Task: estimate the HSE03 result for Ag3CoCu6Al2 (Cm, no. 8).
Answer: net magnetization 0.17 μB/atom

Q: What does PBEsol+DMFT give for CuBeSe2 (I-42d, no. 122) (uniaxial [110] strain of -0.5%)?
A: The computed energy band gap is 0.00 eV.

Task: estimate the MACE-MPA-0 (machine-learned potential) result for AgCo4Ni3 (P3m1, no. 156) ((0001) biaxial strain, ε = -2.25%).
Answer: strain energy per atom 15.87 meV per atom and avg. in-plane stress (+ = tension) -10.07 GPa

Task: estimate the HSE06+D3(BJ) result for orthorhombic HgO.
Answer: computed energy band gap 2.15 eV
As measured, it has a band gap of 2.15 eV (300 K).

Task: estimate the r2SCANh result for Ca2LaInS4 (Imma, no. 74) (Imma ordering, 62% unlike pairs).
Answer: computed energy band gap 0.53 eV

Task: estimate the r2SCAN-L result for CsCl-type CoSi (Pm-3m) (-1.5% biaxial strain in the (001) plane).
Answer: electronic DOS in a window of about ±0.2 eV centered on the Fermi energy 0.539 states/eV per atom, average band velocity magnitude at EF 3.074 10⁵ m/s, spin polarisation near the Fermi level -49.85 %, highest spin magnetic moment among all atomic sites 0.688 Bohr magnetons and avg. in-plane stress (+ = tension) 0.295 GPa

Q: What does rev-vdW-DF2 give for Pb3Ni2S5 (Cmmm, no. 65)?
A: The heat of formation is -0.38 eV per atom.

Task: estimate the SevenNet-0 (machine-learned potential) result for wolframite-type MgWO4 (P2/c).
Answer: V/N 11.5 A^3/atom
In experiments on MgWO4 (P2/c), the volume is 10.98 Å³/atom (diffraction).